Calculated properties

According to r2SCAN, tetragonal NbCoGeH [P4/nmm, tetragonal] has a net moment of 0.00 μB/atom.
At the rev-vdW-DF2 level, trigonal TlSc2AsS2 [P-3m1, trigonal] shows a net moment of 0.00 μB/atom.
At the r2SCAN level, NaLiOs2O6 [P-62c] shows a net moment of 0.00 μB/atom.
According to HSE06, rhombohedral ordered Sr0.2Ca0.8O [R-3m, rhombohedral] has a net moment of 0.00 μB/atom.
According to r2SCAN, cubic ZrCo4Al [F-43m, cubic] has a net moment of 0.90 μB/atom.
At the rev-vdW-DF2 level, HSBr [P21] shows a net moment of 0.00 μB/atom.
At the r2SCAN level, orthorhombic PbMoO(BO3) [Pmc21, orthorhombic] shows a net moment of 0.00 μB/atom.
According to PBE, tetragonal Cs3TiCl4F2 [I4/mmm, tetragonal] has a net moment of 0.00 μB/atom.
At the r2SCAN+U level, triclinic VCl3 [P-1, triclinic] shows a net moment of 0.00 μB/atom.
At the r2SCAN level, TaNb2Os4Ir [Cmmm] shows a net moment of 0.00 μB/atom.
At the r2SCAN+U level, low-temperature 2H-BaMnO3 shows a net moment of 0.00 μB/atom.
According to PBE, hexagonal MnPd3 [P63/mmc, hexagonal] has a net moment of 0.00 μB/atom.
According to PBE, tetragonal Mn2OsPt [I4/mmm, tetragonal] has a net moment of 0.00 μB/atom.
At the rev-vdW-DF2 level, monoclinic Te2Br6 [C2/m, monoclinic] shows a net moment of 0.00 μB/atom.
According to r2SCAN+rVV10, cubic Ce3Cu3Sb4 [I-43d, cubic] (remark: the magnetic order is undecided) has a net moment of 0.30 μB/atom.
At the r2SCAN level, cubic KAsO3 [I4132, cubic] shows a net moment of 0.00 μB/atom.
At the LDA level, orthorhombic RbPt4Pb [Cmmm, orthorhombic] shows a net moment of 0.00 μB/atom.
According to r2SCAN+U, triclinic Cs5Ni2Au3O10 [P1, triclinic] (remark: the magnetic order is undecided) has a net moment of 0.10 μB/atom.
At the r2SCAN+U level, tetragonal MnAuF5 [P4/mmm, tetragonal] shows a net moment of 0.00 μB/atom.
At the PBEsol level, HfTaCo2 [Fm-3m] shows a net moment of 0.00 μB/atom.
According to r2SCAN, tetragonal HfMn2Si2 [I4/mmm, tetragonal] has a net moment of 0.87 μB/atom.
At the PBE level, Tm2Pt2Sn [P4/mbm] (remark: 4f moments left out) shows a net moment of 0.00 μB/atom.
At the r2SCAN level, tetragonal Ni5Si2B [I4/mcm, tetragonal] shows a net moment of 0.00 μB/atom.
According to r2SCAN+rVV10, orthorhombic Tl2GeBr4Cl2 [Imm2, orthorhombic] has a net moment of 0.00 μB/atom.
According to r2SCAN+U, trigonal Ba3MnNb2O9 [P-3m1, trigonal] has a net moment of 0.00 μB/atom. In experiments on it, the saturation moment per atom is 0.3267 μB (polycrystal, in a saturating field, 1.5 K, dc magnetization up to 35 T).
According to r2SCAN+U, monoclinic Fe2TiO4 [C2/m, monoclinic] has a net moment of 1.14 μB/atom. In the lab, Fe2TiO4 (spinel, Fd-3m) shows a saturation moment per atom of 0.0514 μB.
At the rev-vdW-DF2 level, trigonal HgCdOCl2 [P3m1, trigonal] shows a net moment of 0.00 μB/atom.
At the r2SCAN level, trigonal Eu2SiO4 [P-3m1, trigonal] (remark: the magnetic order is undecided) shows a net moment of 2.00 μB/atom. Measurements on Eu2SiO4 (orthorhombic, Pnma) find a saturation moment per atom of 1.86 μB (single crystal, 0 K).
According to PBE, monoclinic ordered Bi2Te1.25S1.75 [Pm, monoclinic] has a net moment of 0.00 μB/atom.
At the PBE level, scheelite-type HfSiO4 shows a net moment of 0.00 μB/atom.
According to r2SCAN, orthorhombic HfTaB4 [Immm, orthorhombic] has a net moment of 0.00 μB/atom.
According to r2SCAN+U, Y3CrO6 [R3] has a net moment of 0.00 μB/atom.